DFT results

Crystal, Space group, System, experiment, Theory, Result
lithium niobate (LiNbO3), R-3c, at a pressure of 12 GPa, "LiNbO3 (R-3c) at ambient pressure: a = 5.138, c = 13.499 Å (diffraction); LiNbO3 (trigonal, R3c) at ambient pressure: density 4.64 g/cm³ (X-ray density)", PBEsol, unit cell dimension a 5.072 Å; unit-cell edge length c 13.33 Å; mass per unit volume 4.958 g/cm^3; mean distance to the closest neighbouring atom 1.887 Å; shortest Nb nearest-neighbor distance 1.955 Å
monoclinic zirconium dioxide, P21/c, -2% [001] uniaxial strain, "ZrO2 (P21/c): a = 5.148, b = 5.203, c = 5.316 Å (on the paper's own axes); unstrained ZrO2 (monoclinic, P21/c): density 5.73 g/cm³", LDA, unit cell dimension a 5.086 Å; lattice parameter b 5.223 Å; unit-cell edge length c 5.139 Å; mass per unit volume 6.068 g/cm^3; mean distance to the closest neighbouring atom 2.069 Å; minimum first-shell distance around Zr 2.039 Å
silver plumbite (Ag2PbO2), C2/c, biaxially strained by -1.5% in the (001) plane, "Ag2PbO2 (C2/c): b = 8.704 Å (crystal structure refinement, on the paper's own axes)", PBE, unit cell dimension a 8.666 Å; lattice parameter b 8.992 Å; unit-cell edge length c 6.211 Å; mass per unit volume 8.224 g/cm^3; mean distance to the closest neighbouring atom 2.139 Å; minimum first-shell distance around Pb 2.274 Å
MgZn4O5, R3m, -, -, PBE, unit cell dimension a 3.271 Å; unit-cell edge length c 39.95 Å; mass per unit volume 4.923 g/cm^3; mean distance to the closest neighbouring atom 1.998 Å